Calculated properties

With r²SCAN, we obtain for orthorhombic platinum monogermanide ((001) in-plane biaxial strain of +1.6%) an electronic density of states near the Fermi level (within about 0.2 eV) of 0.228 states/eV per atom, a ΔE vs. the undeformed cell of 5.609 meV per atom and an average in-plane stress (σ$_{xx}$ + σ$_{yy}$)/2 (tensile > 0) of 3.592 GPa.
Calculations on PdCuSn$_{8}$ (C222) (+1.2% axial strain in the [100] direction) with MACE-MPA-0 (machine-learned potential) yield a ΔE vs. the undeformed cell of 0.492 meV per atom and a σ (uniaxial, tension positive) of 0.529 GPa.
Calculations on Pb3 S1 Se1 Te1 (P3m1) with WC (remark: doubtful: the gap is so narrow that the bands may be inverted) yield a CBM effective mass of 0.11 m₀.
With PET-OMAD-S (machine-learned potential), we obtain for Au2Ag3Pd3In2 (Pm) (Pm order with 29% unlike pairs) an enthalpy of formation of -0.1 eV atom⁻¹.
Calculations on a sheet of HfS2 with PBEsol yield an EA of 5.2 eV.
Calculations on HfSiCSn (P3m1) with PBEsol yield an electronic density of states near the Fermi level (within about 0.2 eV) of 0.569 states/eV per atom and an average electron speed at the Fermi level of 2.863 10⁵ m/s.
Experimentally, Cu (Fm-3m) has a volume of 11.60 Å³/atom (diffraction). With PBE, we obtain for hcp Cu (P63/mmc) an average volume per atom of 12 A^3/atom.
With PBEsol, we obtain for Ni$_{2}$CuInBi (P3m1) a ρ$_{calc}$ of 10.09 g/cm^3, a nearest-neighbor distance averaged over all atoms of 2.531 Å, a lattice constant a of 4.210 Å, a lattice parameter c of 5.412 Å and an average of the 12 shortest interatomic distances from the Cu site of 2.783 Å.
Calculations on Pt$_{3}$Cd$_{3}$SnSb (Pm) ((100) in-plane biaxial strain of +1%) with PBE yield a d$_{max}$ from Sn to its first coordination shell of 2.803 Å and an ε$_{⊥}$ (normal to the (100) plane) of -1.206 %.
Calculations on BiTe (P-3m1) (+1.6% biaxial strain in the (0001) plane, other dimensions held) with PBE+D3(BJ) yield a ΔE vs. the undeformed cell of 5.355 meV per atom and an average in-plane stress (σ$_{xx}$ + σ$_{yy}$)/2 (tensile > 0) of 1.488 GPa.
With PBE+D3(BJ), we obtain for ordered Ge$_{2.5}$Si$_{0.5}$N$_{4}$ (I$\bar{4}$) (remark: doubtful: it includes the strain energy of another functional's geometry) an enthalpy of formation of -0.2 eV atom⁻¹.
Calculations on MgCdZn2O4 (R3m) (-0.75% biaxial strain in the (0001) plane) with PBE yield an ε$_{⊥}$ (normal to the (0001) plane) of 0.552 %.
Calculations on Co$_{3}$NiSi$_{8}$ (C2/m) ((100) in-plane biaxial strain of -1.5%) with RPBE yield an electronic density of states near the Fermi level (within about 0.4 eV) of 0.258 states/eV per atom.
With rev-vdW-DF2, we obtain for Ca3SnI8 (P3m1) (-0.5% biaxial strain in the (0001) plane) an average volume per atom of 40 A^3/atom.
Calculations on ZrTaCN (R3m) with LDA yield an average volume per atom of 11 A^3/atom.
With LDA, we obtain for Au$_{3}$Ag$_{2}$Sn (C2/m) ((001) in-plane biaxial strain of -2.4%) an average volume per atom of 17 A^3/atom.